Computed values

[r2SCAN] Li2CdSiS4 (Pmn21): electronic permittivity by r2SCAN = 4.38
[PBE] V2Pt (Fm-3m, #225): largest atomic moment = 1.41 μB, magnetisation = 0.00 T, size of the spin polarisation at Fermi level = 0.0 %, lead of parallel spins over the best other order = -30 meV per magnetic atom
[DD-RSH-CAM with spin-orbit coupling] MgZn3S4 (P-43m, #215): calculated band gap = 4.34 eV [experiment: Zn0.75Mg0.25S (alloy, P63mc): band gap = 3.95 eV (film, 300 K, optical transmission)]
[r2SCAN+rVV10] CuHgO2 (C2/m, #12): net magnetic moment = 0.00 μB per atom
[r2SCAN] In17Mo4S32 (Cmm2, #35): density = 4.76 g/cm³, energy above competing phases = 31 meV/atom, cohesive energy = 3.74 eV/atom
[PBEsol] orthorhombic manganese germanium nitride: largest atomic moment = 3.47 μB, magnetisation = 0.00 T, lead of parallel spins over the best other order = -405 meV per magnetic atom [experiment: ordered moment = 3.5 μB (for Mn, 298 K)]
[r2SCAN] NdMnNiGe2 (I-4m2) (remark: 4f moments left out): net magnetic moment = 0.83 μB per atom
[r2SCAN+rVV10] LaRhSi (P4/nmm, #129): largest atomic moment = 0.05 μB, lead of parallel spins over the best other order = 4.4 meV per magnetic atom
[r2SCAN+U] BaUTiO6 (P2_1/c, #14): formation energy = -3.38 eV per atom
[r2SCAN] LiCN (Pmmn): volume = 11.9 Å³ per atom [experiment: LiCN (Pnma): volume = 17.69 Å³/atom (diffraction)]
[HSE06] NaRh2O3(OH) (P2_1/m, #11): calculated band gap = 3.16 eV
[r2SCAN] Li11Sr2N5 (Cmmm): formation energy = -0.51 eV per atom